Fe3Co3LiGe4 (R3m, rhombohedral), (11-20) biaxial strain, ε = +0.5%
functional: PBE
magnetic moment: 0.54 Bohr magnetons per atom

CoFeCaSb2 (I-4m2, tetragonal)
functional: r2SCAN
remark: not the ground state
magnetic moment: 0.72 Bohr magnetons per atom

Sn6Mn6Hf (P6/mmm, hexagonal), (0001) biaxial strain, ε = +1.5%
functional: WC
magnetic moment: 1.02 Bohr magnetons per atom

Ni6La2Ba4O13 (Fmmm, orthorhombic)
functional: r2SCAN
magnetic moment: 0.46 Bohr magnetons per atom

CoGe (Pm-3m, cubic)
functional: HSE03
magnetic moment: 0.48 Bohr magnetons per atom

Ni5PtFe2 (Cmmm, orthorhombic)
functional: PBEsol
magnetic moment: 1.17 Bohr magnetons per atom

Ni2IrFe (P-3m1, trigonal), lattice parameters set to FeCoNi2 values
functional: PBE
magnetic moment: 1.01 Bohr magnetons per atom

Pt2IrFe (Fm-3m, cubic), lattice parameters set to FeIrNi2 values
functional: PBE
magnetic moment: 0.68 Bohr magnetons per atom

MnCo2GaC (P4/mmm)
functional: PBE
magnetic moment: 0.51 Bohr magnetons per atom

hübnerite (WMnO4), magnetic moments reversed on every other (001) plane
functional: HSE06
magnetic moment: 0.00 Bohr magnetons per atom

Co15Ni8B6 (Fm-3m)
functional: PBE
magnetic moment: 0.75 Bohr magnetons per atom

NiPtCoFe (Pmmm, orthorhombic)
functional: PBEsol
magnetic moment: 1.41 Bohr magnetons per atom
observed: NiPtCoFe (alloy, Fm-3m): saturation moment per atom 1.452 μB (50 K, isothermal magnetization)